Simulation summary

[rVV10] trigonal Sn₄Se₅Te₃ in No. 156: volume = 29.0 Å³/atom
[AM05] cubic Li₂RuIn in No. 216: volume = 15.0 Å³/atom
[r2SCAN] monoclinic Rb₂AcYS₄ in No. 10: volume = 30.3 Å³/atom
[GAM] Sr2MnO3 in Immm: volume = 15.7 Å³/atom
[r2SCAN+D3(BJ)] Ti3SnO8 in Immm: volume = 10.8 Å³/atom
[optPBE-vdW] cubic MnAl in No. 221, -0.8% biaxial strain in the (110) plane: volume = 12.7 Å³/atom
[PBE0] rhombohedral SrSe in No. 160: volume = 31.0 Å³/atom [experimental value: SrSe (Fm-3m): volume = 30.23 Å³/atom (diffraction)]
[vdW-DF-cx] Ga4Al2PSb5 in P3m1: volume = 28.1 Å³/atom
[r2SCAN+SOC] hexagonal Ta₄TiVN₆ in No. 174: volume = 10.8 Å³/atom
[HSEsol+SOC] BaCd5 in P6/mmm: volume = 25.5 Å³/atom
[PET-OMat-S (machine-learned potential)] MgY4Ga3 in P4/mmm: volume = 23.7 Å³/atom
[PET-OMat-S (machine-learned potential)] monoclinic NiPtAg₂O₄ in No. 10: volume = 13.4 Å³/atom